{"formula": "monoclinic Ge2Sc2Se2Te3", "sg": "Cm, No. 8", "case": "(010) slab, 8.5 Å film", "xc": "GGA-PBE", "electron affinity [eV]": 3.75}
{"formula": "InGaAl2P4", "sg": "Cm", "case": "(010) surface, 3.9 Å film", "xc": "LAK", "electron affinity [eV]": 3.60}
{"formula": "zinc-blende ZnSe", "sg": "F-43m", "case": "(110) surface, 6.0 Å film", "xc": "GGA-PBEsol", "electron affinity [eV]": 3.73, "expt.": "electron affinity 4.12 eV ((110) face, photoemission ionisation energy minus band gap)"}
{"formula": "Cd5S3SeTe", "sg": "R3m", "case": "(11-20) surface, 6.4 Å film", "xc": "PBE+D3(BJ)", "electron affinity [eV]": 3.97}
{"formula": "trigonal GaAlNP", "sg": "P3m1, No. 156", "case": "(11-20) slab, 8.6 Å film", "xc": "HSE", "electron affinity [eV]": 3.46}
{"formula": "Si2N2O", "sg": "Cmc21", "case": "(010) surface, 8.2 Å film", "xc": "GGA-PBEsol", "electron affinity [eV]": 3.13}
{"formula": "Al2CTe", "sg": "R3m", "case": "(11-20) surface, 3.6 Å film", "xc": "LDA", "electron affinity [eV]": 3.82}
{"formula": "orthorhombic perovskite SrHfO3", "sg": "Pnma, No. 62", "case": "(100) slab, 5.8 Å film", "xc": "vdW-DF-C09", "electron affinity [eV]": 1.30}
{"formula": "cotunnite-type CaH2", "sg": "Pnma", "case": "(010) surface, 8.8 Å film", "xc": "LDA", "electron affinity [eV]": 1.65}
{"formula": "2H-SnS2", "sg": "P-3m1", "case": "sheet, 1 layer", "xc": "PBEsol+D3(BJ)", "electron affinity [eV]": 5.15, "expt.": "SnS2 (P-3m1): electron affinity 4.16 eV (single crystal, 300 K, slight surface contamination, possible band bending, XPS and IPES)"}
{"formula": "rhombohedral Sb2Te3", "sg": "R-3m, No. 166", "case": "isolated sheet, 1 layer", "xc": "r2SCAN+D3(BJ)", "electron affinity [eV]": 4.06}
{"formula": "monoclinic MoSeS", "sg": "C2/m, No. 12", "case": "isolated sheet, 1 layer", "xc": "PBE+D3(BJ)", "electron affinity [eV]": 3.89}
{"formula": "monoclinic ordered Hf0.5Ti0.5Se2", "sg": "Pc, No. 7", "case": "(010) slab, 19.4 Å film", "xc": "WC", "electron affinity [eV]": 5.44}
{"formula": "monoclinic Bi4Sb2STe8", "sg": "C2/m, No. 12", "case": "isolated sheet, 2 layers", "xc": "GGA-PBE", "electron affinity [eV]": 4.42}
{"formula": "cubic ordered Sn0.5Ge0.5", "sg": "F-43m, No. 216", "case": "(110) slab, 10.8 Å film, hydrogen-capped", "xc": "PBE+D3(BJ)", "electron affinity [eV]": 3.95}
{"formula": "SnPbS2", "sg": "P4/mmm", "case": "(110) surface, 5.9 Å film", "xc": "HSE", "electron affinity [eV]": 2.59}
{"formula": "monoclinic HfSSe", "sg": "P2/m, No. 10", "case": "isolated sheet, 1 layer", "xc": "HSE06@PBE", "electron affinity [eV]": 4.81}
{"formula": "hexagonal Tl2VCS", "sg": "P-6m2, No. 187", "case": "(11-20) slab, 3.5 Å film", "xc": "r²SCAN", "electron affinity [eV]": 3.02}
{"formula": "hexagonal Li3Bi", "sg": "P6_3/mmc, No. 194", "case": "(0001) slab, 16.9 Å film", "xc": "SCAN", "electron affinity [eV]": 2.24}
{"formula": "H3OCl", "case": "S substituting for O in a sheet, 1 in 4", "xc": "GGA-PBEsol", "remark": "doubtful: it relaxed to a cell whose proportions differ from the given one's by over 8%", "electron affinity [eV]": 1.96}
{"formula": "HfPtS4", "case": "isolated sheet", "xc": "GGA-PBEsol", "electron affinity [eV]": 5.18}
{"formula": "trigonal InAlPAs", "sg": "P3m1, No. 156", "case": "(11-20) slab, 10.3 Å film", "xc": "GGA-PBE", "electron affinity [eV]": 3.95}
{"formula": "orthorhombic ordered WS1.5Se0.5", "sg": "Pmn2_1, No. 31", "case": "isolated sheet, 2 layers", "xc": "LDA", "remark": "doubtful", "electron affinity [eV]": 3.88}
{"formula": "InS", "sg": "P-6m2", "case": "sheet, 2 layers", "xc": "HSE06+D3(BJ)", "electron affinity [eV]": 4.30}